First-principles data

When AgHgZnGaSe₄ (space group I4̄, No. 82) is calculated with r²SCAN+rVV10, the E_f is -0.52 eV/atom.
We ran r²SCAN on Bi₆UO₁₂ (space group R3̄, No. 148) and found that its ρ is 8.96 g cm⁻³, its energy relative to the most stable decomposition products is -13 meV per atom and its cohesion energy is 4.55 eV/atom.
When ordered Ba₀.₅Sr₀.₅Te(110) (space group P4/mmm, No. 123) is calculated with r²SCAN+rVV10, the ionization potential (IP) is 4.54 eV.
We ran r²SCAN on BaScGe(001) (space group I4/mmm, No. 139) and found that its surface energy is 0.21 J/m^2.
We ran an estimate of Ce³⁺'s light (r²SCAN+U ΔSCF and a learned potential's force constants) on LiBaGa₂AlN₄ (space group I4/m, No. 87) and found that its estimated ΔE_Stokes(Ce³⁺) is 0.11 eV and its estimated FWHM of each of the two Ce³⁺ emission bands at 300 K is 138 meV.
We ran r²SCAN on Co3PtCu2 (space group P-3m1) and found that its ρ is 11.58 g cm⁻³, its energy relative to the most stable decomposition products is 72 meV per atom, its cohesion energy is 4.63 eV/atom and its density of states at the Fermi level is 0.48 per eV per atom.
We ran HSE06 on HfZr₂Se₆ (space group P3̄m1, No. 164) and found that its calculated bandgap energy is 1.05 eV.
We ran r²SCAN on La₂Hf₃NTe₂ (space group I4/mmm, No. 139) and found that its bulk modulus K is 83 GPa.
When the (0001) surface of Zr4Pt13Au3 (space group P-3m1) is calculated with PBEsol, the surface energy is 1.14 J/m^2.
We ran HSE06 on SrCa3N2F2 (space group P2/c) and found that its calculated min. direct gap is 2.94 eV, its calculated SOC-corrected band gap is 2.88 eV, its ρ is 3.41 g cm⁻³ and its energy relative to the most stable decomposition products is 14 meV per atom.
We ran r²SCAN on CsRbAg₂PdTe₃ (space group P2₁/m, No. 11) and found that its net spin moment is 0.00 Bohr magnetons per atom.
When Ti₂TcFe (space group P4/mmm, No. 123) (spin-paired calculation) is calculated with r²SCAN, the ρ is 7.52 g cm⁻³, the cohesion energy is 5.43 eV/atom and the density of states at the Fermi level is 0.665 per eV per atom.
When Hf3Ti5V (space group P-62m) is calculated with r²SCAN, the net spin moment is 0.09 Bohr magnetons per atom.
When CsLi₂Ba₂Pt₂ (space group I4/mmm, No. 139) is calculated with r²SCAN+rVV10, the ρ is 6.00 g cm⁻³, the energy relative to the most stable decomposition products is 77 meV per atom, the cohesion energy is 3.39 eV/atom and the density of states at the Fermi level is 0.58 per eV per atom.
When LiV₇O₁₆ (space group P2₁/m, No. 11) is calculated with r²SCAN, the V/N is 11.3 Å^3/atom.
We ran r²SCAN+rVV10 on Na₃Ga₃SiSe₈ (space group P4/nbm, No. 125) and found that its calculated min. direct gap is 2.26 eV.
When the (001) surface of NbO(AsO4) (space group P4/n) is calculated with HSE06, as a correction to r²SCAN+rVV10, the HSE06 ionization potential is 10.44 eV.
We ran r²SCAN on In₂GaN₃ (space group Cm, No. 8) and found that its calculated bandgap energy is 0.57 eV.
We ran r²SCAN on Cd2GeSiP4 (space group I-4) and found that its net spin moment is 0.00 Bohr magnetons per atom.
We ran r²SCAN on Ni2Cu4Zn5Ga2 (space group R-3m) and found that its ρ is 8.34 g cm⁻³, its energy relative to the most stable decomposition products is 34 meV per atom, its cohesion energy is 3.10 eV/atom and its density of states at the Fermi level is 0.25 per eV per atom.
We ran r²SCAN+D4 on Hf₃C₂Bi₂ (space group R3̄m, No. 166) and found that its V/N is 19.4 Å^3/atom.
When the (0001) surface of Ca3TeO6 (space group P-31c) is calculated with r²SCAN, the semi-local DFT ionization potential (IP) is 5.47 eV and the electron affinity at the semilocal level is 1.51 eV.
When LaBi₂CuO₄Br₂ (space group I4̄m2, No. 119) is calculated with HSE06, the E_f is -1.67 eV/atom.
We ran r²SCAN on rocksalt ZnO (space group Fm3̄m, No. 225) and found that its V/N is 9.7 Å^3/atom. In experiments on ZnO (P63mc), the volume is 11.90 Å³/atom (298 K, diffraction).
We ran r²SCAN+rVV10 on PbBiMn₂AlO₈(100) (space group Cm, No. 8) and found that its surface energy is 0.35 J/m^2.
When Ti₄Re₂OsPd(112) (space group P4/mmm, No. 123) is calculated with r²SCAN, the surface energy is 2.91 J/m^2.
When ordered CsMg₄Sb₀.₃₇₅As₂.₆₂₅ (space group P4/mmm, No. 123) is calculated with r²SCAN, the net spin moment is 0.00 Bohr magnetons per atom.
When Mn₂SiO₄ (space group Pnma, No. 62) is calculated with HSE06, the maximum local magnetic moment is 4.26 Bohr magnetons, the μ0M is 0.00 T and the ferromagnetic stabilization energy relative to the lowest competing magnetic order is -27 meV per magnetic atom. As measured, it has an ordered moment of 2.56 μB (tephroite, single crystal, for Mn, 20 K, M1 site, antiferromagnetic component, in applied magnetic field, polarized neutron diffraction).
When In₂SeS₂ (space group R3m, No. 160) is calculated with the study of doping limits (r²SCAN+rVV10, against HSE06's band edges), the CBM energy minus n-type Fermi-level pinning energy is -0.51 eV.
When interstitial H in Tm2O2Se (space group P-3m1) is calculated with the study of a defect (r²SCAN, against HSE06's band edges), the defect formation enthalpy at mid-gap EF under the growth conditions most favourable to the defect is 1.30 eV and the H⁺ interstitial formation energy at the valence band edge is 0.69 eV.
When RbMgBi (space group P4/nmm, No. 129) is calculated with r²SCAN, the E_f is -0.62 eV/atom.
We ran the single-layer tool (HSE06, on r²SCAN+rVV10's structure) on RuVO2F6 (space group Amm2) and found that its Eg (HSE06, freestanding monolayer) is 2.65 eV.